{"compound": "scheelite ScVO4", "system": "Cd incorporated on the vanadium sublattice, 1 in 4", "observed": "undoped ScVO4 (I41/amd): optical gap = 3.49 eV (77 K, lowest band of the luminescence excitation spectrum)", "method": "hybrid DFT (HSE06)", "remark": "doubtful: a hybrid seldom loses a moment, so this one has probably kept a false state from its start", "theoretical widest gap near the Fermi level [eV]": 2.578, "theoretical gap between filled and empty levels [eV]": 0.000, "net spin moment of the cell [μB]": 0.000, "largest spin moment on one atom [μB]": 0.000}
{"compound": "ordered Hg0.6Zn0.4Te", "space_group": "Cm, #8", "method": "HISS", "theoretical widest gap near the Fermi level [eV]": 1.039, "theoretical gap between filled and empty levels [eV]": 1.039}
{"compound": "Ag2Ga2STe3", "space_group": "C2, #5", "system": "P incorporated on the Te sublattice (site 1 of 2), 1 in 12", "method": "hybrid DFT (HSE06)", "theoretical widest gap near the Fermi level [eV]": 0.828, "theoretical gap between filled and empty levels [eV]": 0.418, "net spin moment of the cell [μB]": 1, "largest spin moment on one atom [μB]": 0.308}
{"compound": "K2MoO3S", "space_group": "C2/m, #12", "system": "neutral Mo interstitial, 28-atom cell", "method": "DFT (r2SCAN)", "theoretical widest gap near the Fermi level [eV]": 1.381, "theoretical gap between filled and empty levels [eV]": 0.419}
{"compound": "WAlO4", "space_group": "C2/m, #12", "system": "Hf incorporated on the Al sublattice, 1 in 6", "method": "DD-RSH-CAM", "remark": "doubtful: the cell's symmetry or starting geometry may have kept it from a lower structure", "theoretical widest gap near the Fermi level [eV]": 1.167, "theoretical gap between filled and empty levels [eV]": 0.000, "net spin moment of the cell [μB]": 3, "largest spin moment on one atom [μB]": 0.555}
{"compound": "CsHf2Br9", "space_group": "P2/c, #13", "system": "Cl incorporated on the Br sublattice (site 1 of 5), 2.78% Cl", "method": "hybrid DFT (HSE06)", "theoretical widest gap near the Fermi level [eV]": 4.316, "theoretical gap between filled and empty levels [eV]": 4.316}
{"compound": "Mg2Cd2HgTe5", "space_group": "Cm", "method": "DFT (LDA)", "theoretical widest gap near the Fermi level [eV]": 0.924, "theoretical gap between filled and empty levels [eV]": 0.924}
{"compound": "ordered Ga0.875Al0.125P", "space_group": "Cm, #8", "system": "neutral missing P atom (site 1 of 8), 32-atom cell", "method": "EV93", "theoretical widest gap near the Fermi level [eV]": 0.202, "theoretical gap between filled and empty levels [eV]": 0.000}